DFT results

rigid-ion Morse (force field) predicts that Ca2TiSnO6 (I4/m) has a volume of 11.9 Å³ per atom.
MACE-MPA-0 (machine-learned potential) gives HfMo₂N₆W₃ (P3̄m1) (-1% biaxial strain in the (0001) plane) a volume of 10.2 Å³ per atom.
PBE gives AlIn₄P₅ (Imm2) (at 4 GPa) a volume of 23.8 Å³ per atom.
PET-OMat-S (machine-learned potential) gives SnGeC12 (R3m) a volume of 8.0 Å³ per atom.
PBE predicts that Al₄Ba (I4/mmm) (+1.5% biaxial strain in the (001) plane) has a volume of 24.1 Å³ per atom.
CHGNet 0.3.0 (machine-learned potential) gives GeSiTi (F222) (-3% uniaxial strain along [100]) a volume of 15.1 Å³ per atom.
PBEsol gives In6CS (P-6m2) a volume of 27.2 Å³ per atom.
PET-OMat-S+D3(BJ) (machine-learned potential) predicts that Cl₃NbO (P4̄2₁m) (+2.4% uniaxial strain along [100]) has a volume of 23.7 Å³ per atom. Experimentally, unstrained Cl3NbO (P-421m) has a volume of 23.43 Å³/atom (diffraction).
PET-OMAD-S (machine-learned potential) gives PtPdGe2 (Pmc21) a volume of 16.0 Å³ per atom.
PBEsol gives γ-N₄Si₃ (Fd3̄m) (-0.8% biaxial strain in the (110) plane) a volume of 8.2 Å³ per atom. Measurements on unstrained N4Si3 (P63/m) find a volume of 10.40 Å³/atom (295 K, diffraction).
PBE gives O₅Pb₂S (C2/m) (+1% biaxial strain in the (001) plane) a volume of 16.7 Å³ per atom. When unstrained O5Pb2S (C2/m) is measured, the volume is 15.61 Å³/atom (diffraction).
GFN1-xTB (tight binding) predicts that SSeTi₂ (Imm2) (+1.5% biaxial strain in the (100) plane) has a volume of 17.0 Å³ per atom.